PbHfSi2O8 in Imm2
functional: SevenNet-0+D3(BJ) (machine-learned potential)
lowest zone-center optical phonon frequency (negative if imaginary): -199.9 1/cm

Mg2SnGeO6 in R3, no. 146
functional: GW (G₀W₀@PBE)
calculated min. direct gap: 5.499 eV

thortveitite-type Mn2V2O7, biaxially strained by +1% in the (100) plane
functional: r2SCAN
total magnetic moment per atom: 0.91 μ_B/atom

WMoSe2Te2 in P3m1, no. 156
functional: GW (G₀W₀@PBE)
remark: doubtful
calculated min. direct gap: 1.587 eV

CsCdI2Br in Pmmm, no. 47, +1.2% uniaxial deformation along [010]
functional: PBEsol
volume per atom: 37.9 Å³/atom

BiNiSe3 in C2/m, at 4.5 GPa
functional: rVV10
electronic DOS in a window of about ±0.2 eV centered on the Fermi energy: 0.499 states/eV per atom

CaTi2Pb2 in P4/nmm, no. 129, 2 GPa
functional: PBEsol
electronic DOS in a window of about ±0.2 eV centered on the Fermi energy: 1.653 states/eV per atom

CaC2-type BaO2, [001], [100] shear strain component = +3.6%
functional: PBE
remark: without LO-TO splitting
top zone-centre optical mode: 881 1/cm
experiment: unstrained BaO2 (I4/mmm): highest zone-centre phonon = 843 cm⁻¹ (powder, Raman)